α-BiB3O6 (C2) by DFT-HSE06 -> formation energy -2.21 eV/atom
orthorhombic NbKO3 by r²SCAN, of the electrons alone, at long wavelengths -> refractive index 2.212, birefringence 0.178; vs lab value: refractive index 2.3, size of the birefringence 0.1789 (orthorhombic, single crystal, at 532 nm)
Zn2YLi (No. 225) by DFT-r2SCAN -> volume 18.9 Å³/atom
CrLiTeSe (No. 160) by r²SCAN+rVV10 -> density-of-states mass of the electrons 5.82 mₑ, electron mass in the lightest direction 0.88 mₑ, electrons' distance to the next band at their edge 0.79 eV, density-of-states mass of the holes 1.51 mₑ, hole mass in the lightest direction 0.41 mₑ, hole mass in the heaviest direction 12.65 mₑ
MgRb2SiO4 (No. 82) by DFT (LDA) -> net magnetic moment 0.00 μB/atom
tetragonal HgAg2I4 by HSE06 with spin-orbit coupling -> share of the conduction edge's spins on one axis in HSE06 50 %, spin splitting at the conduction edge in HSE06 1 meV, band gap with spin-orbit coupling in HSE06 1.95 eV, spin splitting at the valence edge in HSE06 0.000 meV, split-off energy of the valence edge in HSE06 0.919 eV, linear coefficient of the conduction edge's spin splitting in HSE06 0.16 eV Å; vs lab value: HgAg2I4 (I-4): band gap 2.45 eV (nanostructure, diffuse reflectance)
β1-ZnNi (No. 123) by DFT-r2SCAN -> phonon-limited resistivity at 300 K 3.8 μΩ cm
K2NiP2 (Cmcm) by r²SCAN+rVV10 -> static dielectric constant 11.2
ZrLuSb (No. 129) by phonons alone in PBEsol, at 300 K -> mean free path of electrons at 300 K 3.8 nm
Cu3Te2Se (Cmcm) by r²SCAN+rVV10 -> density 6.25 g/cm³, energy above competing phases 45 meV/atom, cohesive energy 3.42 eV/atom, states at Fermi level 0.36 per eV per atom
KTl4Se2I (I4/mcm) by r²SCAN+rVV10 -> net magnetic moment 0.00 μB/atom
BaH5SB (No. 8) by r²SCAN+rVV10 -> density 2.87 g/cm³, cohesive energy 3.56 eV/atom
Sc2Ir5GaB2 (P4/mbm) by DFT-r2SCAN -> formation energy -0.91 eV/atom
BaSi (No. 63) by DFT-HSE06 -> calculated band gap 0.00 eV
KAsO2 (No. 40) by HSE06, of the electrons alone, at long wavelengths -> birefringence 0.157, refractive index 1.692
Ni2BaGe (No. 194) by DFT-r2SCAN -> density 6.62 g/cm³, energy above competing phases 40 meV/atom, cohesive energy 4.18 eV/atom, states at Fermi level 0.72 per eV per atom